Calculated properties

Q: What does r²SCAN+rVV10 give for SrBe2N2 [I4/mcm]?
A: The volume is 11.7 Å^3/atom.
Experimentally, it has a volume of 11.93 Å³/atom (diffraction).

Q: What does G0W0 from r²SCAN give for anti-bixbyite Mg3N2?
A: The G0W0-corrected r2SCAN minimum direct band gap is 3.29 eV and the difference between the direct and fundamental band gaps (G0W0 from r2SCAN) is 0.00 eV.
In experiments on Mg3N2 (Ia-3), the band gap is 2.8 eV (anti-bixbyite).

Q: What does r²SCAN+D4 give for the (011) C12TeF10 surface [#4]?
A: The γ_surf is 0.10 J/m².

Task: estimate the AFQMC on cohesion (against r²SCAN+rVV10) result for GaSiO3 [#162].
Answer: AFQMC correction to the cohesive energy -0.10 eV atom⁻¹